perovskite YTiO3 (Pnma): theory against experiment

Net moment
- calculated, revTPSS: 0.2 μB/atom
- calculated, rev-vdW-DF2: 0.2 μB/atom
- calculated, BLYP: 0.2 μB/atom
- calculated, r2SCANh: 0.2 μB/atom
- calculated, B3LYP: 0.2 μB/atom
- calculated, GGA-PBE: 0.2 μB/atom
- calculated, PBE0: 0.2 μB/atom
- calculated, RPBE: 0.2 μB/atom
- calculated, BEEF-vdW: 0.2 μB/atom
- calculated, HSE: 0.2 μB/atom
- calculated, GGA-PBEsol: 0.198 μB/atom
- calculated, r²SCAN: 0.2 μB/atom
- calculated, vdW-DF-cx: 0.2 μB/atom
- calculated, r2SCAN+D3: 0.2 μB/atom
- experiment: 0.166 μB (saturation moment per atom, single crystal)

Band gap
- calculated, GGA-PBEsol: 0.00 eV
- calculated, r2SCANh: 1.40 eV
- calculated, GGA-PBE: 0.00 eV
- calculated, r2SCAN+U+rVV10: 1.17 eV
- calculated, revTPSS: 0.00 eV
- calculated, r2SCAN+D3: 0.11 eV
- calculated, GW (G₀W₀@HSE06): 2.58 eV
- calculated, HSE: 2.13 eV
- calculated, r²SCAN: 0.13 eV
- calculated, HSEsol: 1.90 eV
- calculated, DFT-LDA: 0.00 eV
- calculated, PBE0: 2.92 eV
- calculated, r2SCAN+D4: 0.12 eV
- calculated, revPBE: 0.00 eV
- experiment: 1.0 eV (orthorhombic perovskite, Mott gap)
- experiment: 0.6 eV (single crystal, 4 K, absorption onset)

Bulk modulus
- calculated, GGA-PBEsol: 200 GPa
- calculated, revPBE+D3: 189 GPa
- calculated, r2SCAN0: 200 GPa
- calculated, PBE0: 191 GPa
- calculated, B3LYP: 171 GPa
- calculated, GGA-PBE: 183 GPa
- calculated, r2SCAN+U: 188 GPa
- calculated, HSE: 190 GPa
- calculated, LAK: 187 GPa
- calculated, BEEF-vdW: 175 GPa
- calculated, PBE+D3: 192 GPa
- calculated, revPBE: 172 GPa
- calculated, DFT-LDA: 214 GPa
- calculated, r²SCAN: 194 GPa
- experiment: 163 GPa (orthorhombic perovskite (GdFeO3 type), 295 K, synchrotron powder XRD in diamond-anvil cell)

Electronic dielectric constant
- calculated, r2SCAN+U shifted to the HSE06 gap: 4.89
- calculated, PBEsol+U: 5.11
- calculated, HSE: 4.81
- experiment: 4 (along a, 25 K, far-infrared ellipsometry)
- experiment: 4.1 (along a, 25 K, far-infrared ellipsometry)
- experiment: 3.8 (along b, 25 K, far-infrared ellipsometry)

Highest zone-center phonon (calculated without LO-TO splitting)
- calculated, GGA-PBEsol: 542 cm⁻¹
- calculated, HSE: 675 cm⁻¹
- calculated, r2SCAN+D4: 613 cm⁻¹
- calculated, MS2: 622 cm⁻¹
- calculated, PBEsol+U: 658 cm⁻¹
- calculated, r2SCAN+U: 643 cm⁻¹
- calculated, HSEsol: 685 cm⁻¹
- calculated, B3LYP: 651 cm⁻¹
- calculated, PBE0: 679 cm⁻¹
- calculated, PBEsol, harmonic, on the crystal relaxed again in that: 540 cm⁻¹
- calculated, r²SCAN: 607 cm⁻¹
- calculated, BEEF-vdW: 503 cm⁻¹
- calculated, DFT-LDA: 589 cm⁻¹
- calculated, GGA-PBE: 507 cm⁻¹
- experiment: 650 cm⁻¹ (single crystal, 80 K, polarized Raman scattering)

Curie-Weiss temperature
- calculated, r2SCAN fit to orders: 187 K
- calculated, r2SCAN+U: 76 K
- experiment: 33 K (magnetic susceptibility)